Stillinger-Weber (force field) gives ordered Hg0.6Zn0.4S0.8Te0.2 in R3m, #160 a bulk modulus K of 80 GPa.

r2SCAN meta-GGA predicts that CaMgAgY in F-43m (+3.6% uniaxial strain along [110]) has a crystallographic density Dx of 4.051 g/cm³, an avg. NN distance rNN of 3.219 Å, a smallest first-neighbour distance of silver of 3.210 Å, a first-shell Ag bond distance (max.) of 3.320 Å and an average Poisson strain of -0.874 %.

optB88-vdW predicts that RhSn in P63/mmc, #194 has a mean density of states in a window of roughly ±0.2 eV centred on EF of 0.388 states/eV per atom.

PBEsol on HSE06 bands with spin–orbit coupling predicts that AlB3N4 in P-4m2, #115 (+2.4% isotropic strain within the (001) plane) has an orientation-averaged electron mobility at 300 K of 580.6 cm²/(V s), a mean μe in the strained plane at 300 K of 671.9 cm²/(V s) and an out-of-plane electron mobility at 300 K under in-plane strain of 397.8 cm²/(V s).

PET-OMAD-S (machine-learned potential) predicts that ordered CdSe0.5Te0.5 in Pmn21, #31 has a formation energy per atom of -0.46 eV per atom.

DFT (PBEsol) predicts that AlScN2 in C2/m has a softest optical mode frequency at q = 0 (negative if unstable) of 193.8 cm⁻¹.

HSE06 hybrid DFT predicts that hcp Au (remark: without LO-TO splitting) has a highest phonon wavenumber at q = 0 (without LO–TO splitting) of 143 cm⁻¹.

PET-OMat-S (machine-learned potential) gives TaNi2In in Fm-3m, #225 a softest optical mode frequency at q = 0 (negative if unstable) of 132.8 cm⁻¹.

MACE-MPA-0 (machine-learned potential) predicts that ScZrZn4Ga2 in P-6m2, #187 has an elastic modulus C44 of 52.75 GPa, a ν (Hill average) of 0.290, a longitudinal acoustic velocity (polycrystalline average) of 4.559 km s⁻¹, an aggregate shear-wave velocity VS of 2.478 km s⁻¹ and a Debye temperature ΘD from the average sound velocity of 320.9 K.

BEEF-vdW gives TaIn3 in I4/mmm, #139 (remark: without LO-TO splitting) a highest phonon wavenumber at q = 0 (without LO–TO splitting) of 157 cm⁻¹.

WC predicts that YAu4Ag2 in I4/mmm, #139 has a mean density of states in a window of roughly ±0.2 eV centred on EF of 0.530 states/eV per atom.

DFT (PBEsol) predicts that Zr3Sn in Pm-3m, #221 has a cell volume per atom of 21.5 Å^3/atom. Experiment gives Zr3Sn (Pm-3n) a volume of 22.31 Å³/atom (diffraction).

DFT (PBEsol) gives MgCd2Se3 in P3m1, #156 (remark: without LO-TO splitting) a highest phonon wavenumber at q = 0 (without LO–TO splitting) of 308 cm⁻¹.

GW (G0W0 from HSE06) predicts that B2PN in R3m, #160 has a computed lowest direct band-gap energy E_dir of 2.828 eV.

HSE06 hybrid DFT predicts that La2AgCu in P4/mmm has a computed bandgap of 0.00 eV.

SevenNet-l3i5 (machine-learned potential) gives TiW3 in Immm, #71 a cell volume per atom of 16.0 Å^3/atom.